Calculated properties

WC predicts that Pd4Ni3 intermetallic (space group R-3m) (under biaxial strain of +3% in the (0001) plane) has a net spin moment of 0.5 Bohr magnetons per atom.
DFT (LDA) predicts that CoAuSn8 intermetallic (space group C222) has an E_form of -0.1 eV atom⁻¹.
MACE-MPA-0 (machine-learned potential) gives Sc3In2N5 (space group Immm) an E_form of -1.0 eV atom⁻¹.
DFT-PBE predicts that ordered HfNiGe0.5Si1.5 (space group Pm) (+2% axial strain in the [100] direction) has a V/N of 16 Å^3/atom.
DFT-PBE predicts that ZrNb3N4 (space group R-3m) (at 6 GPa) has a volumetric strain of -1.952 %.
PW91 gives ZrCo6Ge3Si3 (space group P-6m2) (remark: doubtful: it includes the strain energy of another functional's geometry) an E_form of -0.4 eV atom⁻¹.
DFT-PBEsol gives ordered Sn0.5Si0.5O2 (space group I4_1/amd) a V/N of 11 Å^3/atom.
DFT-PBE predicts that the tantalum niobium nitride TaNb2N3 (space group Cm) (under biaxial strain of +3% in the (001) plane) (remark: doubtful) has a DOS near EF (about ±0.2 eV) of 0.081 states/eV per atom.
B3LYP gives Zn6SSe2Te3 (space group P3m1) a calculated bandgap energy of 1.7 eV.
WC predicts that the copper sulfide Cu3S2 (space group P4mm) has a DOS near EF (about ±0.2 eV) of 0.595 states/eV per atom.
DFT-PBE predicts that a 2D slab of niobium molybdenum telluride NbMoTe4 has a unit-cell edge length a of 3.359 Å, a b of 6.571 Å, a ⟨dNN⟩ of 2.782 Å, a thickness excluding van der Waals radii of 4.265 Å, a minimum distance from Mo to its nearest neighbors of 2.729 Å and a longest Mo bond length in the first coordination shell of 2.934 Å.
Measurements on unstrained Sc (P63/mmc) find a highest zone-centre phonon of 230.5 cm⁻¹ (inelastic neutron scattering). MACE-MPA-0 (machine-learned potential) gives hcp Sc (space group P63/mmc) (+2.25% biaxial strain in the (10-10) plane, other dimensions held) (remark: without LO-TO splitting) a highest-frequency Γ mode without LO–TO splitting of 207 1/cm.
DFT-PBEsol gives the rubidium iron chloride RbFeCl3 (space group P6_3/mmc) (under biaxial strain of -2% in the (0001) plane) a V/N of 23 Å^3/atom.
PBE+D3(BJ) predicts that VMoSe3Te (space group P3m1) has an E_form of -0.6 eV atom⁻¹.
DFT-PBE predicts that the yttrium titanium oxide YTiO3 (space group R-3c) has an E_form of -3.1 eV atom⁻¹.
revTPSS predicts that TaW4Ru3 intermetallic (space group Cmmm) (lattice fixed to that of TaW4Mo3) has a DOS near EF (about ±0.2 eV) of 1.217 states/eV per atom.
Experiment gives BN (F-43m) at ambient pressure an electronic permittivity of 4.5. Experiment gives BN (cubic (zincblende), F-43m) at ambient pressure a refractive index of 2.117 (at 589 nm, 300 K). Experiment gives BN (hexagonal layered (hBN), P63/mmc) at ambient pressure a size of the birefringence of 0.9 (single crystal, at 250 nm, optically negative, imaging spectroscopic ellipsometry). r2SCAN+D3(BJ) gives zinc-blende boron nitride (P = 4.5 GPa) a mean high-frequency relative permittivity of 4.436, a directionally averaged long-wavelength refractive index of 2.106 and an optical birefringence (extraordinary minus ordinary) of 0.000.
Tersoff (force field) gives GeSi5 (space group I-4m2) ((110) in-plane biaxial strain of -1.5%, no out-of-plane cell relaxation) a lowest ω_opt(Γ) (< 0 if imaginary) of 166.0 1/cm.
DFT-PBE gives ordered Sn0.5Si1.5GeC (space group Cm) (remark: doubtful: it includes the strain energy of another functional's geometry) an E_form of 0.3 eV atom⁻¹.
DFT-PBE predicts that a sheet of MoTe2 has a calculated bandgap energy of 1.2 eV.
DFT (LDA) predicts that La5YO9 (space group R3) has an effective mass of electrons of 1.20 m_0.
DFT-PBEsol gives the tantalum tungsten carbide TaWC2 (space group P4/mmm) ((001) in-plane biaxial strain of +2.4%, no out-of-plane cell relaxation) (remark: without LO-TO splitting) a highest-frequency Γ mode without LO–TO splitting of 629 1/cm.
DFT (LDA) predicts that VSn2S6 (space group P-3m1) (+3% uniaxial strain along [0001]) has a DOS near EF (about ±0.2 eV) of 0.285 states/eV per atom, a spin polarization around the Fermi energy of 90.46 % and a maximum atom-resolved spin moment of 1.053 μB.
PET-MAD-S 1.6 (machine-learned potential) predicts that MgZnO2 (space group R-3m) has a GH of 90.79 GPa, a Hill-averaged Young's modulus of 231.2 GPa and an energy difference ΔE with respect to the Pmn21 phase of -32.74 meV/atom.